tetragonal Ga4ZnIr3Ca2 in P-4m2 by TASK => near-Fermi-level density of states (DOS, window half-width ≈ 0.4 eV) 0.394 states/eV per atom
Y5Rh2Pt in Fmmm, neutral Pt vacancy, 32-atom cell by HSE06 hybrid DFT => near-Fermi-level density of states (DOS, window half-width ≈ 0.4 eV) 0.696 states/eV per atom
monoclinic GeSi13C2 in Cm, neutral O_{i}, 32 atoms/cell by DFT-LDA => near-Fermi-level density of states (DOS, window half-width ≈ 0.4 eV) 0.110 states/eV per atom
tetragonal Y2SbTe in P4/mmm by HSE06 hybrid DFT (remark: doubtful) => near-Fermi-level density of states (DOS, window half-width ≈ 0.4 eV) 0.305 states/eV per atom
HfTe4 in C2/c, I substituting for Te, 1 in 24 by HSE06 hybrid DFT => near-Fermi-level density of states (DOS, window half-width ≈ 0.4 eV) 0.179 states/eV per atom
RhCu5 in R32, neutral Cu vacancy (next to 9 Cu and 3 Rh), 24-atom cell by r2SCAN meta-GGA => near-Fermi-level density of states (DOS, window half-width ≈ 0.4 eV) 0.522 states/eV per atom
orthorhombic Ta4SiC2 in Cmcm, neutral V_{Ta} (4-fold site), 42 atoms/cell by r²SCAN+SOC => near-Fermi-level density of states (DOS, window half-width ≈ 0.4 eV) 0.332 states/eV per atom
trigonal Cu2AuY3Mg3 in P31m, neutral V_{Cu}, 27 atoms/cell by DFT (PBEsol) => near-Fermi-level density of states (DOS, window half-width ≈ 0.4 eV) 0.828 states/eV per atom
awaruite (Ni3Fe) by r2SCAN meta-GGA => near-Fermi-level density of states (DOS, window half-width ≈ 0.4 eV) 0.631 states/eV per atom, spin polarization ratio near the Fermi energy -58.93 %, Voigt–Reuss–Hill shear modulus 103.7 GPa, E_Hill 267.1 GPa, maximum site-projected spin moment 3.168 μ_B, Poisson's ratio (Voigt–Reuss–Hill average) 0.288 [measured: ordered moment = 2.99 μB (Cu3Au type, for Fe, ordered state)]
orthorhombic Cu5Pd6Ge in Immm by DFT-LDA => near-Fermi-level density of states (DOS, window half-width ≈ 0.4 eV) 0.290 states/eV per atom
monoclinic InCuAg4 in Cm, neutral H_{i}, 36 atoms/cell by OFR2 => near-Fermi-level density of states (DOS, window half-width ≈ 0.4 eV) 0.269 states/eV per atom
tetragonal RuMoHf2 in P4/mmm, neutral Ru_{Hf}, 32 atoms/cell by r2SCAN meta-GGA => near-Fermi-level density of states (DOS, window half-width ≈ 0.4 eV) 0.793 states/eV per atom
MnNi2Al4 in R-3m by DFT (PBEsol) => near-Fermi-level density of states (DOS, window half-width ≈ 0.4 eV) 0.560 states/eV per atom, spin polarization ratio near the Fermi energy -53.72 %, maximum site-projected spin moment 1.852 μ_B
Zr3VTe8 in R-3m by r²SCAN+D3(BJ) => near-Fermi-level density of states (DOS, window half-width ≈ 0.4 eV) 0.384 states/eV per atom
Hf6CuAs2 in P31m, neutral Hf vacancy (11-fold site), 27-atom cell by DFT (PBEsol) => near-Fermi-level density of states (DOS, window half-width ≈ 0.4 eV) 0.785 states/eV per atom
Ca3Ni4Sn4 in I-43m, neutral Ca-on-Sn antisite, 33-atom cell by BEEF-vdW => near-Fermi-level density of states (DOS, window half-width ≈ 0.4 eV) 0.629 states/eV per atom
Zr3PdNiCuAl3 in P-6, neutral Al vacancy, 27-atom cell by rMS-RPBEl => near-Fermi-level density of states (DOS, window half-width ≈ 0.4 eV) 0.688 states/eV per atom
AlB2-type manganese diboride by HISS (remark: not the ground state) => near-Fermi-level density of states (DOS, window half-width ≈ 0.4 eV) 0.307 states/eV per atom, spin polarization ratio near the Fermi energy 37.22 %, maximum site-projected spin moment 3.753 μ_B [measured: ordered moment = 2.6 μB (powder, for Mn, neutron diffraction)]
orthorhombic Pt3RhCa2Si4 in C222, Ge_{Si} (site 3 of 3), site fraction 1/12 by HSE06 hybrid DFT => near-Fermi-level density of states (DOS, window half-width ≈ 0.4 eV) 0.283 states/eV per atom
1T-niobium ditelluride by HSE06+D3(BJ) => near-Fermi-level density of states (DOS, window half-width ≈ 0.4 eV) 0.481 states/eV per atom
L12 Pd3Ti, Ag_{Pd}, site fraction 1/24 by r2SCAN meta-GGA (remark: doubtful) => near-Fermi-level density of states (DOS, window half-width ≈ 0.4 eV) 1.029 states/eV per atom
tetragonal Cu2TiGe in P4/mmm, neutral B_{i}, 32 atoms/cell by r²SCAN+D3(BJ)-ATM => near-Fermi-level density of states (DOS, window half-width ≈ 0.4 eV) 0.460 states/eV per atom
Hf4NbC5 in I4/m by DFT-LDA => near-Fermi-level density of states (DOS, window half-width ≈ 0.4 eV) 0.218 states/eV per atom
tetragonal ScGeSe in P4/nmm, Y_{Sc}, with 25% yttrium by r²SCAN+SOC => near-Fermi-level density of states (DOS, window half-width ≈ 0.4 eV) 0.366 states/eV per atom
tetragonal Ir2MgO6 in P4_2/mnm by optB86b-vdW => near-Fermi-level density of states (DOS, window half-width ≈ 0.4 eV) 0.514 states/eV per atom
2H-niobium diselenide by vdW-DF3-opt2 => near-Fermi-level density of states (DOS, window half-width ≈ 0.4 eV) 0.743 states/eV per atom
tetragonal Co3FeY2Si4 in P-4m2 by r2SCAN meta-GGA => near-Fermi-level density of states (DOS, window half-width ≈ 0.4 eV) 0.516 states/eV per atom
orthorhombic PdMg2Sr in Cmcm, Ca_{Sr}, site fraction 1/8 by HSE06 hybrid DFT => near-Fermi-level density of states (DOS, window half-width ≈ 0.4 eV) 0.464 states/eV per atom
La3Pd2Ag in R-3c, neutral La vacancy, 24-atom cell by OFR2 => near-Fermi-level density of states (DOS, window half-width ≈ 0.4 eV) 0.888 states/eV per atom
tetragonal PtMg2SrSi in I4mm by rMS-RPBEl => near-Fermi-level density of states (DOS, window half-width ≈ 0.4 eV) 0.411 states/eV per atom
monoclinic Al8In8S15I in Cm by r2SCAN meta-GGA => near-Fermi-level density of states (DOS, window half-width ≈ 0.4 eV) 0.051 states/eV per atom
orthorhombic AgBa2O4 in Fmmm by r2SCAN meta-GGA => near-Fermi-level density of states (DOS, window half-width ≈ 0.4 eV) 0.255 states/eV per atom